r2SCAN meta-GGA run on rhombohedral Cs-K-In-Bi compound CsKInBi (R3m), under 2 GPa pressure finished: volume = 39.0 Å³/atom
r2SCAN+rVV10 run on PdTe (Fm-3m) finished: volume = 21.4 Å³/atom [measured: PdTe (P63/mmc): volume 21.17 Å³/atom (diffraction)]
r2SCAN meta-GGA run on Fe3Co6Ni2Pd4 (P1) (remark: doubtful: it includes the strain energy of another functional's geometry) finished: energy relative to the Cm order with 67% unlike pairs = 2.470 meV/atom
PET-MAD-S 1.6 (machine-learned potential) run on hexagonal Sc₄C₂SbAs (P6̄m2) finished: volume = 17.2 Å³/atom
LAK run on rock-salt CoO, +1.6% (110) biaxial strain (remark: not the ground state) finished: magnetic moment = 1.50 μB/atom
B3PW91 run on C4H9NO4Se (Pc) finished: calculated smallest direct gap = 5.677 eV
HSE06 hybrid DFT run on monoclinic Na₃CrH₆ (sodium chromium hydride) (C2/m), -1.5% (001) biaxial strain finished: lattice constant a = 9.202 Å, lattice constant b = 5.329 Å, lattice constant c = 5.430 Å, density = 1.903 g/cm³, mean distance to the nearest neighbour = 1.885 Å, shortest distance from Na to its first shell of neighbours = 2.175 Å
HSE06 hybrid DFT run on monoclinic Sc₂Y₃SiTe₅ (C2/m), -1.6% (010) biaxial strain finished: volume = 28.6 Å³/atom
SevenNet-0 (machine-learned potential) run on Li2MgBr4 (Cmmm) finished: volume = 24.3 Å³/atom
PET-OMat-S (machine-learned potential) run on rhombohedral Sr-Pd-Au compound Sr₄Pd₂Au (R3m), R3m ordering, 75% unlike pairs finished: volume = 31.1 Å³/atom
WC run on Pb2Ca2Sb2Se (I4/mmm) (remark: without LO-TO splitting) finished: highest zone-center phonon = 363 cm-1
r2SCAN meta-GGA run on orthorhombic InAg₂SbSe₄ (Cccm) finished: density of states within about 0.4 eV of the Fermi level = 0.199 states/eV per atom, energy relative to the I-4m2 order = -11.38 meV/atom